DFT results

According to MACE-MPA-0 (machine-learned potential), LaTaN$_2$O (Fmmm) (initial structure: C2/m) has an E$_{form}$ of -2.04 eV per atom.

At the r²SCAN level, layered perovskite Sr$_2$Nb$_2$O$_7$ (Cmc2$_1$) (-2% uniaxial deformation along [100]) shows a hole eff. mass (directional harmonic avg.) of 2.070 mₑ, a strain energy of 3.876 meV atom⁻¹ and an axial stress under uniaxial loading (tensile positive) of -4.183 GPa.

At the PET-OMat-S (machine-learned potential) level, ZrSeTe (I2$_1$2$_1$2$_1$) (+1% uniaxial deformation along [010]) shows an atomic volume of 38.2 Å³/atom.

According to r2SCAN+D3(BJ), C$_{10}$H$_{10}$Br$_2$N$_2$ (P-1) (2 GPa) has an electron band mass of 1.73 mₑ.

At the r²SCAN level, K3TaSeTe3 (Cmc21) (Cm order with 39% unlike pairs) shows an atomic volume of 38.2 Å³/atom.

At the r2SCAN0 level, CaMo$_2$O$_4$ (I4$_1$/amd) shows a max. atomic spin moment m$_s$ of 2.306 μB.

At the HSEsol level, CdSiO3 (P21/c) (+2% uniaxial strain along [010]) shows a theoretical bandgap of 4.28 eV. Experimentally, unstrained CdSiO3 (P21/c) has a band gap of 5.1 eV (powder, 10 K, synchrotron UV-VUV luminescence excitation edge).

According to r2SCAN+rVV10, Sr$_3$Fe$_2$O$_4$Br$_2$ (I4/mmm) has a DOS within ~0.4 eV of E$_F$ of 0.229 states/eV per atom, an electron spin polarization in an energy window around E$_F$ of -68.84 % and a max. atomic spin moment m$_s$ of 3.474 μB.